DFT results

fluorite cadmium difluoride by HSE06+D3(BJ) → theoretical minimum direct band gap 5.693 eV [observed: smallest direct gap = 8.4 eV]
Sn5Al6 (R-3c, No. 167) by MACE-MPA-0 (machine-learned potential) → c44 7.58 GPa, polycrystalline Poisson's ratio ν (Hill average) 0.398, longitudinal wave velocity of the polycrystalline aggregate 3.762 km s⁻¹, v_t (polycrystal) 1.547 km s⁻¹, elastic Debye temperature θ_D 176.4 K
manganous oxide (Cmc21, No. 36) by PBEsol (remark: doubtful: it relaxed to a cell whose proportions differ from the given one's by over 8%) → theoretical bandgap 0.1 eV [observed: MnO (Fm-3m): band gap = 3.6 eV (298 K)]
Cd2Fe3Si (R-3m), +2.4% biaxial strain in the (0001) plane by r²SCAN → a 5.306 Å, c-axis lattice parameter 11.23 Å, ρ 7.652 g/cm³, mean nearest-neighbour (NN) spacing 2.538 Å, distance from iron to the closest atom in its first coordination shell 2.418 Å, longest Fe bond length in the first coordination shell 2.994 Å
PdCoSi2 (Pmc21, No. 26) by r²SCAN → ρ 7.060 g/cm³, mean nearest-neighbour (NN) spacing 2.296 Å, a 3.267 Å, b lattice parameter 6.001 Å, c-axis lattice parameter 5.315 Å, average of the 10 shortest interatomic distances from the Co site 2.502 Å
Zn3Cd3S4Te2 (P3m1, No. 156) by PBEsol → E_f -0.6 eV atom⁻¹
Cu2Sn2AsBiSb2 (C2, No. 5) by HSE06 → density of states within about 0.2 eV of the Fermi energy 0.057 states/eV per atom
PtMn3 (Pm-3m, No. 221), under biaxial strain of +3% in the (110) plane by PBEsol (remark: doubtful; without LO-TO splitting) → top zone-centre optical mode 259 1/cm